DFT results

Ba4Zn (space group I4/mmm) by DFT-PBEsol (remark: without LO-TO splitting) → maximum zone-center phonon frequency (no LO-TO splitting) 102 cm⁻¹
In2AuAgZr8 (space group C2/m), (001)-plane biaxial strain: +2% by DFT-PBEsol → density of states N(E) averaged over approximately EF ± 0.4 eV 0.952 states/eV per atom, average of the two in-plane principal stresses (tension taken as positive) 2.104 GPa
Al2ScN3 (space group I-4m2), +2% strain along the [001] axis, no transverse cell relaxation by DFT-r2SCAN → mean nearest-neighbour (NN) spacing 1.955 angstrom, shortest center-to-vertex distance in the Al coordination polyhedron 1.928 angstrom, longest center-to-vertex distance in the Al coordination polyhedron 1.930 angstrom
Cd6SeSTe4 (space group C2) by DFT (LDA) (remark: doubtful: this method may have relaxed the cell to another structure than the given one) → E_f -0.3 eV/atom
Ba2MgB2O6 (space group R-3m) by DFT-r2SCAN → cell volume per atom 12 A^3/atom; vs measured: volume 12.38 Å³/atom (diffraction)
Ta2W3Ge (space group R-3m) by MACE-MPA-0 (machine-learned potential) → cell volume per atom 17 A^3/atom
LaHfNbO6 (space group P-31c) by DFT-r2SCAN (remark: without LO-TO splitting) → maximum zone-center phonon frequency (no LO-TO splitting) 719 cm⁻¹
PdPtRhTa (space group I-4m2) by DFT-HSE06 → E_f -0.8 eV/atom